Simulation summary

hybrid DFT (HSE06) predicts that K2ZrCl2I4 (C2/m) (remark: without LO-TO splitting) has a top optical phonon of 313 cm⁻¹.

DFT (PBEsol) predicts that NaGaSe2 (P-3m1) (remark: without LO-TO splitting) has a top optical phonon of 243 cm⁻¹.

r2SCAN+D3(BJ)-ATM predicts that MgIn2GeN4 (I-42m) (remark: without LO-TO splitting) has a top optical phonon of 701 cm⁻¹.

DFT (PBEsol) predicts that Lu4SiGe3O14 (R-3m) (remark: without LO-TO splitting) has a top optical phonon of 779 cm⁻¹.

PET-OMat-S (machine-learned potential) gives Sc2TiN2 (Immm) (remark: without LO-TO splitting) a top optical phonon of 541 cm⁻¹.

DFT (r2SCAN) gives strontium orthogermanate (P21/m) (under 2 GPa pressure) (remark: without LO-TO splitting) a top optical phonon of 757 cm⁻¹.

r2SCAN+rVV10 gives rhombohedral boron nitride ((0001)-plane biaxial strain: -1%) (remark: without LO-TO splitting) a top optical phonon of 1421 cm⁻¹. When unstrained BN (rhombohedral, ABC stacking, R3m) is measured, the highest zone-centre phonon is 1366 cm⁻¹ (powder, Raman spectroscopy).

DFT (r2SCAN) predicts that CdMnCr4Se8 (F-43m) (remark: without LO-TO splitting) has a top optical phonon of 290 cm⁻¹.

r2SCAN+D3(BJ)-ATM gives AgIrS2 (P-3m1) (in the unit cell of NaIrS2) (remark: without LO-TO splitting) a top optical phonon of 331 cm⁻¹.

AM05 gives BaFeRhP2 (I-4m2) (remark: without LO-TO splitting) a top optical phonon of 407 cm⁻¹.

hybrid DFT (HSE06) gives RuCoGa2 (P4/mmm) (remark: without LO-TO splitting) a top optical phonon of 289 cm⁻¹.

hybrid DFT (HSE06) predicts that caesium niobate (R3m) (remark: without LO-TO splitting) has a top optical phonon of 723 cm⁻¹.

r2SCAN+rVV10 predicts that Sn2F3Br (Cmcm) (remark: without LO-TO splitting) has a top optical phonon of 423 cm⁻¹.

DFT (r2SCAN) gives Ca2PdNiZn (Imm2) ((001)-plane biaxial strain: +1.5%) (remark: without LO-TO splitting) a top optical phonon of 207 cm⁻¹.

DFT (r2SCAN) predicts that Sn2PbSi (C2) (in the unit cell of Sn2GeSi) (remark: without LO-TO splitting) has a top optical phonon of 500 cm⁻¹.

DFT (PBEsol) predicts that RhCu2Al (P4mm) (remark: without LO-TO splitting) has a top optical phonon of 329 cm⁻¹.